First-principles data

Formula, Space group, Case, Theory, Remark, Volume [Å³ per atom], expt.
tetragonal TiZnIn2, "P4/mmm, No. 123", -, TM, -, 18.1, -
rhombohedral IrCu4Al2, "R-3m, No. 166", -, hybrid DFT (HSE06), -, 13.3, -
monoclinic Hf2TiS6, "C2/m, No. 12", -, r2SCAN+D3(BJ), -, 21.2, -
tetragonal Ti3Au, "P4/mmm, No. 123", -, EAM (force field), doubtful: it relaxed to a cell whose proportions differ from the given one's by over 8%, 18.0, Ti3Au (Pm-3m): volume 17.83 Å³/atom (diffraction)
orthorhombic PbCd3SeTe3, "Pmm2, No. 25", biaxially strained by +1% in the (001) plane, hybrid DFT (HSE06), -, 36.7, -
GeBiSe3, R-3, -, rev-vdW-DF2, -, 27.8, -
UBi2O6, P-3m1, +3% biaxial strain in the (0001) plane, DFT (r2SCAN), -, 14.3, -
orthorhombic In4GaAs3Sb2, "Imm2, No. 44", biaxially strained by +1.5% in the (010) plane, DFT (r2SCAN), -, 24.9, -
orthorhombic Ca2HfNb3Ir4, "C222, No. 21", at a pressure of 6 GPa, DFT (r2SCAN), -, 20.2, -
hexagonal TaN, "P-62m, No. 189", -, DFT (PBEsol), -, 11.2, volume 11.34 Å³/atom (diffraction)
trigonal Rh5Co, "P-3m1, No. 164", -, DFT (PBEsol), -, 13.1, -
orthorhombic CBr4, "Cmc21, No. 36", -, r2SCAN+D3(BJ), -, 30.9, CBr4 (C2/c): volume 31.88 Å³/atom (diffraction)
tetragonal ordered InP0.8Sb0.2, "I-4m2, No. 119", -, GFN1-xTB (tight binding), -, 27.9, -
rhombohedral FeRh4Si2, "R-3m, No. 166", -, TPSS, -, 13.7, -
rhombohedral Si7C5Ge2, "R3m, No. 160", at a pressure of 2 GPa, r2SCAN+rVV10, -, 12.9, -
monoclinic Ba2P2O7, "C2/m, No. 12", -, MACE-MPA-0 (machine-learned potential), -, 17.3, "Ba2P2O7 (Pnma): volume 16.36 Å³/atom (296 K, diffraction)"
monoclinic Be4Mg2SeTe5, "Cm, No. 8", at a pressure of 3 GPa, DFT (r2SCAN), -, 23.8, -
MgCdGe, F-43m, +2.25% uniaxial strain along [111], DFT (PBEsol), -, 22.0, -
Ca2Co2N3, C2/m, -, DFT (PBEsol), -, 12.2, -
NaCaHfNbO6, F-43m, -, DFT (PBEsol), -, 12.9, -
hexagonal SnC, "P63mc, No. 186", +0.8% uniaxial strain parallel to [11-20], DFT (PBEsol), -, 15.9, -
monoclinic Ag3CrH6, "C2/m, No. 12", -, PET-OMat-S (machine-learned potential), doubtful: it relaxed to a cell whose proportions differ from the given one's by over 8%, 10.0, -
NbCr3C4, Pm-3m, -, PET-OMat-S (machine-learned potential), -, 9.6, -
cubic SrGa6, "Pm-3m, No. 221", -, DFT (LDA), -, 28.8, -
cubic TiCu5, "F-43m, No. 216", +0.5% uniaxial strain parallel to [110], EAM (force field), -, 13.2, -
rhombohedral Zn4Hg3Se3Te4, "R3m, No. 160", biaxially strained by -2% in the (0001) plane, DFT (PBEsol), -, 27.6, -
Sc3Te4, I-43d, -, DFT (LDA), -, 24.0, -
tetragonal ordered Mo0.5W0.5Si2, "P4/nmm, No. 129", biaxially strained by +2% in the (001) plane, SevenNet-l3i5 (machine-learned potential), -, 14.1, -
trigonal NbPt2SSe5, "P3m1, No. 156", at a pressure of 1 GPa, GFN1-xTB (tight binding), -, 17.6, -
hexagonal CaCu, "P63/mmc, No. 194", -, HSEsol, -, 26.5, -
Sr3C, Cmme, at 2 GPa, hybrid DFT (HSE06), -, 33.2, -
monoclinic K3MgZn2P3O12, "C2, No. 5", -, SevenNet-l3i5 (machine-learned potential), -, 16.6, -